Calculated properties

We ran LDA on the (110) surface of stishovite (silicon dioxide) (#136) (8.8 Å thick film) and found that its computed bandgap is 3.5 eV. Measurements on bulk SiO2 (P42/mnm) find an optical gap of 8.75 eV (single crystal, 290 K, optical absorption threshold). When MgZn4S5 (#160) is calculated with LDA, the incompressibility is 80 GPa. We ran PET-OMat-S (machine-learned potential) on a W(Ta) center in TaNb3N4 (#187) (1/4 substitution) and found that its substitution energy is 1.6 eV. When Ta2Pt2SSe7 (#6) is calculated with PBE+D3(BJ), the computed bandgap is 0.0 eV. When Mg3ZnSSeTe2 (#6) is calculated with PET-OMat-S (machine-learned potential), the aggregate shear-wave velocity V_S is 2.081 km s⁻¹ and the Debye temperature from elastic constants is 227.6 K. When the (100) surface of PtIrGeSi (Pmn21) (3.6 Å film) is calculated with PBE, the density of states within about 0.2 eV of the Fermi energy is 0.446 states/eV per atom. When a neutral In vacancy (site 2 of 4) in In4Ga3P6As (Cm) (28-atom cell, from the pure elements) is calculated with PET-OMAD-S (machine-learned potential), the E_f is 4.0 eV. We ran r2SCAN on ε-FeSi-type nickel monosilicide (001) (11.3 Å thick film) and found that its WF is 4.8 eV. Experimentally, NiSi (Pnma) has a work function of 4.82 eV.